Simulation summary

DFT-PBE run on ordered Sn0.75Ge0.25O2 (P3m1, No. 156) finished: mean atomic volume = 27.3 Å3/atom
DFT-r2SCAN run on delafossite CuRhO2 (R-3m, No. 166), +0.8% uniaxial strain parallel to [1-100] finished: mean atomic volume = 11.8 Å3/atom [measured: unstrained CuRhO2 (R-3m): volume 11.71 Å³/atom (diffraction)]
DFT-PBE run on ordered Ga0.5Al0.5N (P3m1, No. 156), under biaxial strain of -2.4% in the (0001) plane finished: mean atomic volume = 10.8 Å3/atom
PBE+D3(BJ) run on zinc-blende AlAs (F-43m), +3% uniaxial strain along [001] finished: mean atomic volume = 23.0 Å3/atom [measured: unstrained AlAs (F-43m): volume 22.67 Å³/atom (diffraction)]
SevenNet-l3i5 (machine-learned potential) run on YScInN3 (P3m1, No. 156) finished: mean atomic volume = 13.1 Å3/atom
DFT-PBE run on wurtzite GaAs (P63mc) finished: mean atomic volume = 23.7 Å3/atom [measured: GaAs (F-43m): volume 22.59 Å³/atom (diffraction)]
DFT-PBEsol run on WTiRu2O8 (P2/m, No. 10), +0.75% uniaxial strain parallel to [001] finished: mean atomic volume = 10.6 Å3/atom
rigid-ion Morse (force field) run on ordered Zr0.5Ti0.5O2 (Cmmm, No. 65), under biaxial strain of -1.6% in the (100) plane finished: mean atomic volume = 11.4 Å3/atom
PET-OMat-S+D3(BJ) (machine-learned potential) run on CdZnS2 (P3m1), -2.4% biaxial strain in the (0001) plane finished: mean atomic volume = 21.5 Å3/atom
PET-OMat-S+D3(BJ) (machine-learned potential) run on Cd4Al6O12S (I-43m), -1% uniaxial strain along [111] finished: mean atomic volume = 15.2 Å3/atom
PET-OMat-S (machine-learned potential) run on nickel chromate (Cmcm, No. 63) finished: mean atomic volume = 12.1 Å3/atom [measured: volume 11.57 Å³/atom (diffraction)]
r2SCAN+SOC run on MgHf (R-3m, No. 166) finished: mean atomic volume = 21.8 Å3/atom
DFT-PBEsol run on Ta4Mo2RuCo (R-3m), -2% biaxial strain in the (0001) plane finished: mean atomic volume = 15.2 Å3/atom
DFT-PBEsol run on Ge9Si (R3m) finished: mean atomic volume = 22.5 Å3/atom
DFT-r2SCAN run on PbHgSeTe (R3m, No. 160) finished: mean atomic volume = 30.1 Å3/atom
DFT-PBEsol run on alpha-scandium finished: mean atomic volume = 23.6 Å3/atom [measured: volume 24.81 Å³/atom (diffraction)]